formula & symmetry & system & observed & theory & remark & result \\
\hline
SrPbZrSnO$_{6}$ & I-4, #82 & - & - & MACE-MPA-0 (machine-learned potential) & without LO-TO splitting & top zone-centre optical mode 708 cm-1 \\
CuCo$_{3}$ & P4/mmm, #123 & - & - & EAM (force field) & - & lowest optical-branch frequency at the BZ center (negative for an imaginary mode) 137.6 cm-1 \\
Fe$_{3}$Pt$_{2}$Ni$_{5}$ & C2/m, #12 & - & - & DFT (PBE) & - & volume 12 Å³ per atom \\
Fe$_{2}$Ni$_{3}$ & I4/mmm, #139 & - & - & DFT (PBE) & - & volume 11 Å³ per atom \\
Mn$_{7}$ZnO$_{12}$ & R-3, #148 & - & - & PBE+U & - & highest spin magnetic moment among all atomic sites 3.960 μ_B \\
ordered Ta$_{1.5}$Nb$_{0.5}$O$_{5}$ & Pm, #6 & at 20 GPa & - & DFT (PBE) & - & average electron effective mass 0.52 m_0 \\
TlTi5S8 & C2/m & - & - & DFT (r2SCAN) & - & volume 19 Å³ per atom \\
SiPS$_{3}$ & Pc, #7 & - & - & r2SCAN+rVV10 & - & m$_{h}$* (harmonic average over directions) 1.657 m_0 \\
NbO$_{2}$ & - & 2D form & - & DFT (PBE) & - & WF 7.0 eV \\
ordered TiTe$_{1.5}$S$_{0.5}$ & - & 2D form, biaxially strained in plane by -3% & - & DFT (r2SCAN) & - & near-Fermi-level density of states (DOS, window half-width ≈ 0.2 eV) 0.576 states/eV per atom \\
Al2PAs & Pmn21 & +0.8% biaxial strain in the (001) plane & - & DFT (PBEsol) & - & lowest optical-branch frequency at the BZ center (negative for an imaginary mode) 72.70 cm-1; mean high-frequency relative permittivity 9.019; mean long-wavelength refractive index 3.003 \\
MgGd$_{6}$Si$_{2}$S$_{14}$ & P3, #143 & - & - & PBE+U & - & lattice parameter a 10.04 Å; lattice constant c 5.673 Å \\
BaIn$_{2}$ & P4/nmm, #129 & uniaxial strain ∥ [110]: -4.5%, transverse dimensions constant & - & DFT (PBEsol) & without LO-TO splitting & top zone-centre optical mode 140 cm-1 \\
cubic ZrO2 & Fm-3m & - & volume = 11.34 Å³/atom (diffraction) & DFT (PBEsol) & - & volume 11 Å³ per atom \\
PbMgSeTe & R3m, #160 & - & - & PET-OMat-S (machine-learned potential) & - & c$_{44}$ 25.93 GPa; Poisson's ratio (Voigt–Reuss–Hill average) 0.280; longitudinal acoustic velocity (polycrystalline average) 3.402 km/s; transverse elastic wave velocity in the polycrystal 1.880 km/s; θ$_{D}$ from elastic constants 205.0 K \\
ilmenite-type MgGeO$_{3}$ & R-3, #148 & - & MgGeO3 (Pbca): optical gap = 5.68 eV (polycrystal, 295 K, diffuse reflectance) & DFT (PBEsol) & - & calculated minimum vertical band gap 3.735 eV \\
Hf$_{3}$VO$_{8}$ & Immm, #71 & - & - & PET-OMat-S (machine-learned potential) & - & lowest optical-branch frequency at the BZ center (negative for an imaginary mode) 51.04 cm-1 \\
LiNbO$_{3}$ & Pnma, #62 & - & - & DFT (PBE) & - & ΔE (vs. R3c phase) 84.35 meV/atom \\
TiYTa$_{2}$O$_{8}$ & C2, #5 & - & - & DFT (PBE) & - & mean Ti-site bond distance (CN = 8) 2.254 Å \\
ordered Mg$_{0.25}$Zn$_{0.75}$O & P3m1, #156 & - & - & rigid-ion Morse (force field) & - & volume 12 Å³ per atom \\
ordered Zn$_{0.5}$Cd$_{0.5}$S$_{0.5}$Se$_{0.5}$ & Pm, #6 & - & - & DFT (r2SCAN) & - & average electron effective mass 0.14 m_0 \\
HfNbGe$_{2}$Si$_{2}$ & C2, #5 & uniaxial strain ε = +1% along [010] & - & PET-OMat-S (machine-learned potential) & - & E$_{strain}$ 0.968 meV/atom; uniaxial stress (tension positive) 1.873 GPa \\
Ge$_{2}$ScGaTe$_{5}$ & P3m1, #156 & - & - & DFT (LDA) & - & near-Fermi-level density of states (DOS, window half-width ≈ 0.2 eV) 0.388 states/eV per atom \\
ZnSnF$_{6}$ & Pm, #6 & (100) plane strained biaxially by +1% & - & HSE06@PBE & - & calculated bandgap 4.0 eV \\
CdPt2 & Fd-3m & - & - & PET-OMAD-S (machine-learned potential) & - & volume 17 Å³ per atom \\
ordered Hf$_{0.25}$Zr$_{0.75}$S$_{2}$ & I-42m, #121 & - & - & DFT (PBEsol) & - & density ρ 4.891 g/cm^3; average nearest-neighbour interatomic distance 2.505 Å; lattice parameter a 6.170 Å; lattice constant c 12.64 Å; mean S-site bond distance (CN = 2) 2.534 Å \\
ZnGeN$_{2}$ & R3m, #160 & (0001) plane strained biaxially by -0.8% & - & DFT (PBEsol) & - & E$_{strain}$ 1.760 meV/atom; mean in-plane stress σ$_{∥}$ (positive = tensile) -2.962 GPa \\
Nb & Im-3m & - & volume = 18.07 Å³/atom (diffraction) & DFT (PBEsol) & - & volume 17 Å³ per atom \\
CsPbClBr$_{2}$ & P4/mmm, #123 & - & - & MACE-MPA-0+D3(BJ) (machine-learned potential) & - & volume 40 Å³ per atom \\
CsYMg$_{8}$ & C2/m, #12 & - & - & DFT (PBE) & - & density ρ 2.298 g/cm^3; average nearest-neighbour interatomic distance 3.173 Å; lattice parameter a 14.86 Å; unit-cell edge length b 5.169 Å; lattice constant c 8.147 Å; lattice angle β of the conventional cell 105.9 deg \\
KNa2LiO2 & I4mm & - & - & DFT (r2SCAN) & without LO-TO splitting & top zone-centre optical mode 878 cm-1 \\
YAlO$_{3}$ & Imma, #74 & uniaxial strain ε = -1.5% along [100] & - & DFT (r2SCAN) & - & average electron effective mass 0.78 m_0 \\